Calculated properties

Task: estimate the LDA result for a freestanding sheet of beta-lead(II) oxide (N = 2 layers).
Answer: energy of cleavage 0.27 J m-2

Q: What does r²SCAN give for B1 yttrium monosulfide(001) (16.4 Å thick film)?
A: The WF is 2.22 eV.

Task: estimate the r²SCAN result for scandium tantalate(100) in I4̄m2 (3.9 Å thick film).
Answer: E_vac − E_CBM 2.97 eV

Q: What does PBE give for R8 Ge in R-3?
A: The a is 10.01 Å, the cell length c is 5.971 Å, the crystallographic density D_x is 5.581 g/cc, the avg. NN distance r_NN is 2.511 Å and the minimum interatomic distance excluding H atoms is 2.506 Å.
In the lab, Ge (diamond, Fd-3m) shows a density of 5.32 g/cm³ (298 K).

Q: What does WC give for GeSi₅(100) in I4̄m2 (3.9 Å slab, dangling bonds saturated with H) (remark: doubtful: it includes the strain energy of another functional's geometry)?
A: The γ (relative to bulk and molecular H₂) is 0.185 J m-2.

Task: estimate the HSE06@PBE result for the (110) surface of fluorite CdF2 in Fm-3m (9.4 Å film).
Answer: calculated E_g^dir 5.306 eV
Experimentally, bulk CdF2 (Fm-3m) has a smallest direct gap of 8.7 eV.

Q: What does PBE+D3(BJ) give for In₂AlSbAs₂(112̄0) in P3m1 (4.4 Å thick film) (remark: doubtful: it includes the strain energy of another functional's geometry)?
A: The surface energy γ is 0.51 J m-2.

Q: What does PET-OMat-S (machine-learned potential) give for Mg₂Zn₃Te₅(010) in R3m (6.6 Å thick film)?
A: The surface energy γ is 0.26 J m-2.

Task: estimate the PBE result for Cl incorporated on the S sublattice (site 4 of 4) in HfSnS₄ in P2₁ (1 in every 16 substituted).
Answer: calculated largest energy gap near the Fermi level 0.222 eV and calculated electronic gap between occupied and empty levels 0.000 eV

Q: What does r²SCAN give for LuAl₃ in P6₃/mmc?
A: The cell volume per atom is 18.4 Å³ per atom.

Q: What does PW91 give for In₂Bi(112̄0) in P6₃/mmc (8.1 Å thick film)?
A: The surface energy γ is 0.29 J m-2.

Task: estimate the MACE-MPA-0 (machine-learned potential) result for the (110) surface of NbP in I41md (8.2 Å film).
Answer: surface energy γ 1.85 J m-2

Q: What does r²SCAN give for Ge incorporated on the Ga sublattice in copper gallium sulfide in R3̄m (1 in every 7 substituted)?
A: The DOS near E_F (about ±0.4 eV) is 0.334 states/eV per atom.

Q: What does PET-OMat-S (machine-learned potential) give for BaZrPI in R3m?
A: The C44 is 19.34 GPa, the VRH Poisson's ratio is 0.284, the polycrystalline longitudinal sound velocity is 3.563 km s⁻¹, the v_t (polycrystal) is 1.956 km s⁻¹ and the θ_D^el is 209.8 K.

Q: What does AM05 give for a neutral Ge interstitial in SnSi4C3Ge2 in Cm (30-atom cell)?
A: The DOS near E_F (about ±0.4 eV) is 0.193 states/eV per atom.

Q: What does r²SCAN give for Ag2Cr3Se6Te in P-62m?
A: The calculated band gap is 0.00 eV.

Q: What does PBE give for a neutral As-on-P antisite in In₃P₂As in Cm (30-atom host supercell)?
A: The average outward movement of the atoms coordinating the defect site is 0.066 Å and the maximum host-atom displacement is 0.069 Å.

Task: estimate the HSE03 result for pyrochlore La2Ti2O7 in Fd-3m.
Answer: calculated largest energy gap near the Fermi level 4.187 eV and calculated electronic gap between occupied and empty levels 4.187 eV
In the lab, La2Ti2O7 (monoclinic perovskite, P21) shows a band gap of 3.8 eV.

Q: What does PBE give for C incorporated on the N sublattice (next to 2 Ge and 2 Hf) in Hf₃Ge₃N₈ in Imm2 (12.5% C substitution)?
A: The M_tot per cell is 0.978 μ_B and the maximum local spin moment is 0.273 μ_B.

Task: estimate the PBE+D3(BJ) result for K₂MgCl₄(100) in I4/mmm (7.4 Å thick film).
Answer: E_vac − E_CBM 1.92 eV

Q: What does PBEsol give for Pb incorporated on the Ga sublattice (site 2 of 2) in In₂Ga₂AlSb₅ in C2 (1 in every 6 substituted)?
A: The calculated electronic gap between occupied and empty levels is 0.000 eV.

Task: estimate the PBEsol result for P incorporated on the Se sublattice in cadmium chromium selenide in I4₁/amd (1 in every 16 substituted).
Answer: a 7.526 Å, cell length c 10.65 Å, average bond length at the dopant site (4 nearest neighbors) 2.403 Å and lattice volume change on a per-atom basis -1.174 %

Task: estimate the PET-OMat-S (machine-learned potential) result for Ta incorporated on the Zr sublattice in ZrTi₅ in P6̄m2 (1 in every 4 substituted).
Answer: energy of substitution 0.12 eV

Task: estimate the PBE result for Zr₂Ti₃N₅(001) in C2/m (14.6 Å thick film).
Answer: WF 2.11 eV